tetragonal titanium hydride, +0.8% biaxial strain in the (001) plane by r²SCAN (remark: without LO-TO splitting) -> highest Γ-point phonon frequency 1407 1/cm
molybdenum diselenide in R3m, No. 160, on the lattice of MoS2 by LDA (remark: without LO-TO splitting) -> highest Γ-point phonon frequency 370 1/cm; vs lab value: MoSe2 (2H, P63/mmc): highest zone-centre phonon = 353 cm⁻¹ (few layers, film, 2 layers, 300 K, confocal Raman)
half-Heusler lithium zinc phosphide, +1% biaxial strain in the (001) plane by GGA-PBEsol (remark: without LO-TO splitting) -> highest Γ-point phonon frequency 376 1/cm; vs lab value: unstrained LiZnP (F-43m): highest zone-centre phonon = 363 cm⁻¹ (Raman scattering)
rock salt yttrium nitride in Fm-3m, No. 225 by PET-OMat-S+D3(BJ) (machine-learned potential) (remark: without LO-TO splitting) -> highest Γ-point phonon frequency 189 1/cm